Simulation summary

## wurtzite copper monochloride [No. 186], +2% uniaxial strain along [1-100], other dimensions held
PW91 results
calculated bandgap: 0.55 eV
experimental value: unstrained CuCl (F-43m): band gap 3.4 eV (4 K)

## Ba2 O6 Pb1 Ti1 [No. 225]
MACE-MPA-0 (machine-learned potential) results
formation energy per atom: -2.52 eV atom⁻¹

## As2 La1 Rh2 [No. 129], +0.75% biaxial strain in the (001) plane
r2SCAN results
a-axis lattice constant: 4.359 Å
c lattice constant: 9.852 Å
mass density: 8.776 g/cm3
nearest-neighbor distance averaged over all atoms: 2.636 Å
minimum distance from As to its nearest neighbors: 2.455 Å
longest As–neighbour distance in the first coordination sphere: 2.555 Å
experimental value: unstrained As2 La1 Rh2 (CaBe2Ge2-type tetragonal, P4/nmm): a = 4.314, c = 9.88 Å (300 K, x-ray diffraction)

## Ni1 Pd1 Si2 [No. 31], -1.2% biaxial strain in the (010) plane
PET-OMAD-S (machine-learned potential) results
E_strain: 2.437 meV per atom
mean in-plane stress σ∥ (positive = tensile): -2.501 GPa

## CoCl₂ (cobaltous chloride) [No. 164]
rVV10 results
maximum atom-resolved spin moment: 2.505 Bohr magnetons
experimental value: CoCl2 (rhombohedral, R-3m): ordered moment 3.1 μB (for Co, neutron diffraction)

## TiNbN2 [P4/mmm]
r2SCAN results
remark: doubtful: it includes the strain energy of another functional's geometry
ΔE relative to C2/m: 27.19 meV per atom

## Li1 Se1 Te1 Y1 [No. 156]
AM05 results
remark: doubtful: it includes the strain energy of another functional's geometry
formation energy per atom: -1.46 eV atom⁻¹

## CsCl-type AuZn
r2SCAN results
average volume per atom: 15.7 Å3/atom
experimental value: volume 15.58 Å³/atom (diffraction)

## Fe1 Pt3 [No. 221], on the lattice of Pt3Sn
PET-OMat-S (machine-learned potential) results
isotropic aggregate VP: 3.557 km/s
shear sound speed (polycrystalline): 1.752 km/s
elastic-constant Debye temperature TD: 229.0 K

## SiNi3 [Pm-3m], on the lattice of PtNi3
LDA results
magnetization M: 0.00 μB per atom

## MgCdHgS3 [P3m1]
PET-MAD-S 1.6 (machine-learned potential) results
average volume per atom: 24.7 Å3/atom

## Heusler MgNi2In [Fm-3m], -0.75% biaxial strain in the (001) plane
AM05 results
average volume per atom: 14.1 Å3/atom

## Hf1 O8 Ti2 Zr1 [No. 47]
PBE results
remark: doubtful: it includes the strain energy of another functional's geometry
formation energy per atom: -3.21 eV atom⁻¹

## ZnSnS2 [Pm]
MACE-MPA-0 (machine-learned potential) results
isotropic shear modulus μ (Hill approximation): 10.71 GPa
polycrystalline Young's modulus (Hill): 29.42 GPa

## InAl5Sb6 [P31m], +1.2% biaxial strain in the (10-10) plane
PBE results
average volume per atom: 31.7 Å3/atom

## Al1 As1 Ga1 N1 [No. 156]
PET-MAD-S 1.6 (machine-learned potential) results
remark: without LO-TO splitting
ω_max(Γ): 551 1/cm